DFT results

* WMo3N4 (space group P63mc), -1% biaxial strain in the (0001) plane: PET-MAD-S 1.6 (machine-learned potential) ΔE vs. the undeformed cell 2.889 meV atom⁻¹, mean in-plane normal stress in the tension-positive convention -4.713 GPa
* Cr2Br5 (space group C2/c, no. 15): DFT-PBE calculated density 4.306 g cm⁻³, mean nearest-neighbour (NN) spacing 2.526 Å, cell parameter a 10.47 Å, lattice constant b 9.484 Å, unit cell dimension c 9.144 Å, lattice parameter β (conventional cell) 121.2 deg
* Cu6FeGeS8 (space group F-43m), -0.8% biaxial strain in the (001) plane: DFT-PBEsol D(E) averaged from about 0.4 eV below to about 0.4 eV above EF 0.509 states/eV per atom, spin polarization ratio near the Fermi energy 7.04 %, maximum site-projected spin moment 2.470 Bohr magnetons, ΔE vs. the undeformed cell 0.601 meV atom⁻¹, mean in-plane normal stress in the tension-positive convention -0.625 GPa
* ordered Ta0.4Nb0.6As (space group R-3m, no. 166): PET-OMAD-S (machine-learned potential) frequency of the lowest Γ-point optical mode (negative values denote imaginary frequencies) -42.43 cm^-1
* wurtzite InP (space group P63mc), -1.6% uniaxial strain along [1-100]: DFT-PBE volume per atom 26.4 A^3/atom [observed: unstrained InP (F-43m): volume = 25.03 Å³/atom (diffraction)]
* α-lithium gallate, -1.5% uniaxial deformation along [0001]: DFT-PBEsol computed band gap 3.98 eV [observed: unstrained LiGaO2 (orthorhombic, Pna21): band gap = 5.6 eV]
* GeSi2 (space group Imm2, no. 44), pressurized to 2 GPa: GW (G0W0@PBE) computed band gap 0.96 eV
* Sc2In2AlN5 (space group C2/m), -0.75% uniaxial strain along [010]: DFT (r2SCAN) ΔE vs. the undeformed cell 0.760 meV atom⁻¹, stress along the uniaxial loading direction (positive for tension) -2.622 GPa
* rock-salt hafnium nitride: DFT (LDA) (remark: doubtful: it includes the strain energy of another functional's geometry) relative energy E_rel (reference: P63/mmc structure) -30.25 meV atom⁻¹
* RbBiO2 (space group R-3m, no. 166): mBJ average electron effective mass 0.43 mₑ
* In2CTe (space group R-3m), at 1 GPa: DFT-PBE cell parameter a 3.676 Å, unit cell dimension c 21.17 Å, calculated density 7.423 g cm⁻³, mean nearest-neighbour (NN) spacing 2.617 Å, smallest first-neighbour distance of indium 2.441 Å, longest In bond length in the first coordination shell 2.441 Å
* ordered Cs0.5Li0.5TaO3 (space group P4/mmm, no. 123): TPSS (remark: doubtful: it includes the strain energy of another functional's geometry) E_form -2.46 eV atom⁻¹